crystal & symmetry & system & experimental value & functional & computed band gap [eV] \\
\hline
cubic RhAl$_{3}$ & #221 & - & - & PW91 & 0.00 \\
LiBaF3 & Pm-3m & at 8 GPa & LiBaF3 (Pm-3m) at ambient pressure: band gap 9.8 eV & PBE0@PBE & 9.78 \\
calcite CaCO$_{3}$ & - & - & - & PBEsol & 5.00 \\
zinc-blende CdSe & #216 & +0.8% (001) biaxial strain & unstrained CdSe (zincblende, F-43m): band gap 1.7 eV (300 K) & WC & 0.38 \\
hexagonal NbP & #187 & - & NbP (I41md): band gap 0 eV (a metal, no gap) & LDA & 0.00 \\
InGaAl2N4 & I-42m & - & - & LDA & 1.91 \\
stishovite (SiO2) & P42/mnm & -1% uniaxial strain along [100] & unstrained SiO2 (P42/mnm): optical gap 8.75 eV (single crystal, 290 K, optical absorption threshold) & TASK & 7.97 \\
trigonal CdZnTe$_{2}$ & #156 & at the lattice parameters of HgZnTe$_{2}$ & - & PBEsol & 0.70 \\